DFT results

| compound | space group | case | theory | remark | result | expt. |
|---|---|---|---|---|---|---|
| tantalum pentoxide(010) surface | Pmmn | 6.5 Å thin film | DFT (PBE) | - | calculated direct band gap 3.046 eV | bulk Ta2O5 (Amm2): band gap = 4.0 eV (powder, diffuse reflectance) |
| Pb3Se2Te(110) surface | I4/mmm | 6.2 Å thin film | DFT (PBEsol) | - | calculated band gap 0.92 eV | - |
| BiSb3Se3Te3 | Cm | - | HSE06@PBE | - | calculated band gap 0.54 eV | - |
| zinc-blende gallium nitride(110) surface | F-43m | 9.5 Å thin film | PET-OMat-S+D3(BJ) (machine-learned potential) | - | surface energy γ 2.14 J/m^2 | - |
| Ga2Al2GeO8 | C2/m | - | r2SCAN meta-GGA | - | hole effective mass (harmonic mean over directions) 2.936 m_e | - |
| CuI | P3m1 | sheet, 4 layers | PBE+D3 | - | valence band maximum below the vacuum level 4.75 eV | CuI (F-43m): ionisation energy = 6 eV (photoemission threshold) |
| InBi2GaO6 | R3 | - | rSCAN | doubtful: it includes the strain energy of another functional's geometry | formation energy -1.62 eV atom⁻¹ | - |
| Al6P3As2Sb(100) surface | C2 | 6.0 Å thin film | HSE03 | - | calculated band gap 0.47 eV | - |
| Ni9Al2Ge | P-3m1 | - | DFT (PBEsol) | doubtful | DOS within ~0.4 eV of E_F 0.791 states/eV per atom; spin polarization near the Fermi level -22.15 % | - |
| Ta3VO10 | Amm2 | neutral Ta vacancy (site 3 of 3), 28-atom cell, from the pure elements | DFT (PBE) | - | formation enthalpy 17.30 eV | - |
| Si3CGe2 | Imm2 | - | DFT (PBEsol) | doubtful: it includes the strain energy of another functional's geometry | formation energy 0.16 eV atom⁻¹ | - |
| MoCr2Ge6(001) surface | C222 | 6.7 Å thin film | DFT (PBE) | doubtful | nearest-neighbor distance averaged over all atoms 2.543 Å; film thickness (nucleus to nucleus) 4.765 Å; smallest interatomic separation 2.424 Å | - |